Simulation summary

Formula	Symmetry	Method	Remark	Formation energy [eV/atom]	lab value
MgI$_2$O$_6$	P3	SevenNet-0 (machine-learned potential)	doubtful: it includes the strain energy of another functional's geometry	-0.98	-
β-anhydrous magnesium chloride	P$\bar{3}$m1	rev-vdW-DF2	-	-2.07	MgCl2 (R-3m): formation enthalpy = -641.7 kJ/mol (298 K, reviewed thermochemical data)
HfNi$_3$	R$\bar{3}$m	GGA-PBEsol	-	-0.54	HfNi3 (P63/mmc): formation enthalpy = -200 kJ/mol
WSn$_2$	P6$_2$22	DFT-LDA	-	0.41	-
BaSrSnTiO$_6$	Pmm2	RPBE	doubtful: it includes the strain energy of another functional's geometry	-2.44	-
Hf$_3$MoW$_2$N$_6$	P$\bar{6}$2m	GGA-PBEsol	-	-1.02	-
NbNiAl$_2$	I$\bar{4}$m2	GGA-PBE	doubtful: it includes the strain energy of another functional's geometry	-0.27	-
PtNiS$_2$	R3m	DFT-LDA	-	-0.39	-